Calculated properties

PBEsol predicts that CrF$_3$ (chromium trifluoride) in R$\bar{3}$c ((0001) in-plane biaxial strain of +2.4%) has a theoretical band gap E$_g$ of 0.90 eV.
r²SCAN gives SiC (silicon carbide) in P$\bar{6}$m2 an electronic density of states near the Fermi level (within about 0.2 eV) of 0.085 states/eV per atom.
MEAM (force field) gives FeCoNi6 in P4/mmm a stiffness matrix element C44 of 115.8 GPa, a VRH Poisson's ratio of 0.292, a polycrystalline longitudinal sound velocity of 5.981 km/s, a transverse sound velocity v$_t$ of the polycrystalline aggregate of 3.240 km/s and a θ$_D$ from the mean sound velocity of 482.3 K.
PBEsol gives a sheet of SnGeBi$_4$Te$_8$ (ΔL/L$_0$ = +2% along the in-plane direction orthogonal to a shortest lattice vector, other dimensions clamped) (remark: doubtful) a VBM depth below vacuum of 5.16 eV.
PET-OMat-S (machine-learned potential) predicts that TaNb$_2$PO$_{10}$ in Pm (remark: without LO-TO splitting) has a highest-frequency Γ mode without LO–TO splitting of 1032 1/cm.
r²SCAN gives Ru$_2$AsS in Pmm2 (under an applied pressure of 10 GPa) an electronic density of states near the Fermi level (within about 0.2 eV) of 0.470 states/eV per atom and a mean Fermi velocity ⟨v$_F$⟩ of 4.075 10⁵ m/s.
GLLB-SC predicts that Ba$_2$TiSnO$_6$ in P4/mmm (ε$_{biax}$ = -3% in the (110) plane, all other strains zero) has a theoretical E$_g$^dir of 3.980 eV.
optB86b-vdW predicts that MoWS$_4$ in Cm has a theoretical band gap E$_g$ of 0.81 eV. As measured, MoWS4 (alloy, P63/mmc) has a band gap of 1.4 eV (photoluminescence at ambient conditions).
rVV10 gives WMoO$_6$ in Pmc2$_1$ (+1% axial strain in the [010] direction) an energy difference ΔE with respect to the unstrained lattice of 0.688 meV per atom and a uniaxial stress (tension positive) of 1.665 GPa.
PBEsol gives HfSiO$_4$ (hafnium orthosilicate) in Cmmm (in the unit cell of GeSiO$_4$) a ⟨d$_{NN}$⟩ of 1.750 angstrom and a mean distance between the hafnium site and the 6 closest atoms of 1.954 angstrom.
PET-OMAD-S (machine-learned potential) gives Al$_3$AsSb$_2$ in I$\bar{4}$m2 a stiffness matrix element C44 of 38.95 GPa, a VRH Poisson's ratio of 0.267, a Vickers hardness (empirical model) of 4.523 GPa, a polycrystalline longitudinal sound velocity of 4.795 km/s, a transverse sound velocity v$_t$ of the polycrystalline aggregate of 2.702 km/s and a θ$_D$ from the mean sound velocity of 298.5 K.
PBE gives CsAuCuBr$_3$ in Ama2 (remark: doubtful) a hole effective mass (harmonic mean over directions) of 6.545 m0.
r²SCAN predicts that β-quartz silicon dioxide ((10$\bar{1}$0) in-plane biaxial strain of +1%) has a c-axis length of 5.600 angstrom, a density of 2.410 g/cm^3, a ⟨d$_{NN}$⟩ of 1.612 angstrom, a minimum first-shell coordination distance d$_{min}$ of O of 1.611 angstrom, a maximum first-shell O–neighbour separation r$_{max}$ of 1.615 angstrom and an ε$_{zz}$ (z normal to the (10$\bar{1}$0) plane) of -1.038 %. When unstrained SiO2 (β-quartz, P6222) is measured, a = 5.02, c = 5.48 Å and the density is 2.53 g/cm³ (high-temperature phase).
PBEsol predicts that MgCd$_3$S$_4$ in R3m (+0.8% axial strain in the [0001] direction) (remark: doubtful: the differences between the cells may be largely numerical noise or rounding) has a hole effective mass (harmonic mean over directions) of 0.372 m0.
PBEsol gives TiVCN in R3m an E$_{form}$ of -1.18 eV/atom.
PBEsol+D3 gives CdZn$_3$O$_4$ in Cm ((001) in-plane biaxial strain of +2.4%) an energy difference ΔE with respect to the unstrained lattice of 5.232 meV per atom and an average in-plane stress (tensile positive) of 2.770 GPa.